First-principles data

| Crystal | Symmetry | Case | Theory | Remark | Result | measured |
|---|---|---|---|---|---|---|
| Cu on Pt(111) | - | - | VASP (RPBE) | - | d-band centre -1.81 eV; lowest exchange energy with the second layer -0.65 eV; height of OH above the scaling line -0.54 eV; overpotential of oxygen reduction 1.81 V | - |
| B2 TiRu | Pm-3m | (100) surface | r²SCAN+rVV10 | - | work function 3.3 eV | - |
| Chevrel-phase PbMo<sub>6</sub>S<sub>8</sub> | - | compare: mixture | GGA-PBEsol | - | volume in PBEsol 18.17 Å³ per atom; formation energy in PBEsol -0.755 eV per atom; largest moment on an atom in PBEsol 0.00 μB | volume 18.63 Å³/atom (diffraction) |
| tetragonal YOI | P4/nmm, tetragonal | - | r2SCAN meta-GGA | - | electronic permittivity by r2SCAN 4.38 | - |
| In2O3: In2O3 with 1 N and 2 Sn added, and 2 In removed, in charge state +1, structure 62d6f4 | - | - | Our DFT code (PBEsol) | - | energy from the start 0.20 eV | - |
| cubic CsAu | Fm-3m, cubic | - | r2SCAN meta-GGA | - | density 5.69 g/cm³; energy above competing phases 64 meV/atom; cohesive energy 2.35 eV/atom | CsAu (CsCl type, Pm-3m): density 7.065 g/cm³ |
| MoTe<sub>2</sub> grown in a hydrogen ambient (10^−4 bar, 800 °C, anion share 1) with Ti at a doping level of 10^16.1 cm⁻³ and given a post-growth anneal at 600 °C | - | - | Our DFT code (r²SCAN) | - | log10 of the holes per cm³ 16.10; log10 of the solubility per cm³ 19.33; supersaturation -0.751 eV | - |
| monoclinic SrAlSiN<sub>3</sub> | Cc, monoclinic | - | r²SCAN+rVV10 | - | density 4.21 g/cm³; energy above competing phases 1 meV/atom; cohesive energy 5.68 eV/atom | SrAlSiN3 (orthorhombic, Cmc21): density 4.145 g/cm³ (calculated from X-ray cell) |
| tetragonal Na<sub>3</sub>PO<sub>4</sub> | P-42<sub>1</sub>c, tetragonal | - | r2SCAN meta-GGA | - | calculated least direct gap 5.10 eV | - |
| triclinic KIO<sub>3</sub> | P1, triclinic | - | r2SCAN meta-GGA | - | calculated least direct gap 3.39 eV | optical gap 4.02 eV (single crystal, 298 K, optical absorption edge) |
| Ra2ScGaO5 | Imma | - | r2SCAN meta-GGA | - | density 7.47 g/cm³; energy above competing phases -9 meV/atom; cohesive energy 5.60 eV/atom | - |
| orthorhombic CrOCl | Pmmn, orthorhombic | - | r²SCAN+rVV10 | - | exfoliation energy without the dispersion term 2.3 meV/Å² | - |
| hexagonal ordered Ta<sub>0.5</sub>Nb<sub>0.5</sub>C | P6<sub>3</sub>/mmc, hexagonal | hydrogen interstitial defect | r2SCAN meta-GGA | - | binding energy of one added H atom -0.94 eV; volume that one added H atom takes up 2.2 Å³; change of the cell's net moment with one H atom added 0.00 μB | - |
| tetragonal Sc<sub>2</sub>Pd<sub>2</sub>Hg | P4mm, tetragonal | - | r²SCAN+rVV10 | - | formation energy -0.7 eV per atom | - |
| rhombohedral La<sub>2</sub>BrClF<sub>4</sub> | R3m, rhombohedral | - | r²SCAN+D3 | - | density 5.00 g/cm³; energy above competing phases 0 meV/atom | - |
| NaSiBO4 | I-4 | - | DD-r²SCANH | - | excess of the least direct gap over the band gap by DD-r2SCANH 0.05 eV | - |
| monoclinic TaOI<sub>2</sub> | C2/m, monoclinic | - | r²SCAN+rVV10 | - | density 6.97 g/cm³; energy above competing phases -15 meV/atom; cohesive energy 5.00 eV/atom | - |
| tetragonal KAgO | I4/mmm, tetragonal | - | r2SCAN meta-GGA | - | electronic permittivity by r2SCAN 3.66 | - |
| VV⁰ with Sn at a back site in 3C-SiC strained by (−2%, −2%, −2%) | - | - | VASP (PBE) | - | zero-field splitting D 1789 MHz; rhombic splitting E 73.4 MHz | - |
| tetragonal LaRh<sub>3</sub>Ge (111) surface | P4mm, tetragonal | - | PET-MAD | - | adsorption energy of whole CH4 by a learned potential, which relaxed the structures -0.37 eV; energy of CH4's fragments side by side by a learned potential, which relaxed the structures -0.50 eV | - |
| tetragonal AcNiBC | P4/nmm, tetragonal | - | r2SCAN meta-GGA | - | volume 15 Å³ per atom | - |
| tetragonal BaPdAl (001) surface | P4/nmm, tetragonal | - | r2SCAN meta-GGA | - | surface energy 0.2 J/m² | - |
| ZnTe co-doped with 10^20.4 cm⁻³ Li and 10^20.2 cm⁻³ Al and grown at 1000 °C with an anion share of 0.95 | - | - | HSE (33% exact exchange) defect and phase energies in mass action | - | log10 of the solubility per cm³ 20.61; supersaturation -0.0618 eV | - |
| tetragonal Ni<sub>4</sub>SnBi | I4/mmm, tetragonal | - | r2SCAN meta-GGA | - | volume 16 Å³ per atom | - |
| GaP, doped with 10^17 cm⁻³ C, grown at 900 °C with anion share 0 | - | - | VASP (PBEsol with hybrid band edges) | - | log10 of the holes per cm³ 16.98; acceptor level 0.0392 eV; log10 of the compensating charge per cm³ 12.58; log10 of the solubility per cm³ 16.01; supersaturation 0.393 eV | - |
| cubic CaYAu | F-43m, cubic | - | r2SCAN meta-GGA | - | volume 29 Å³ per atom | - |
| triclinic Er<sub>4</sub>Cu(C<sub>2</sub>O<sub>4</sub>)<sub>2</sub>(HPO<sub>3</sub>)<sub>4</sub>(OH)·7H<sub>2</sub>O | P1, triclinic | - | r²SCANh | 4f levels left out | calculated band gap 3.2 eV | - |
| Na3B7O12 | I-43d | - | r2SCAN meta-GGA | - | formation energy -2.5 eV per atom | - |
| Zn ZIF with Cl at position 2 and N at 4 and 5 | - | - | Our DFT code (rVV10) | - | stiffness under even strain 9.91 GPa; static permittivity 2.21; density 1.07 g/cm³ | - |
| trigonal Na<sub>2</sub>PbF<sub>6</sub> | P-31m, trigonal | - | r²SCAN+rVV10 | - | volume 14 Å³ per atom | - |
| Ni2Cu5Zn4 | Immm | (001) surface | RPBE | relaxed again to a volume 8% larger than its try's | adsorption energy of H by RPBE 0.02 eV; adsorption energy of CH3 by RPBE 1.06 eV; adsorption energy of H less that of CH3 by RPBE -1.04 eV | - |
| tetragonal ZnIn<sub>2</sub>S<sub>4</sub> | I-4, tetragonal | - | HSE06 hybrid DFT | - | calculated band gap 2.7 eV | ZnIn2S4 (layered): band gap 2.96 eV (77 K, E perpendicular to c, reflectivity) |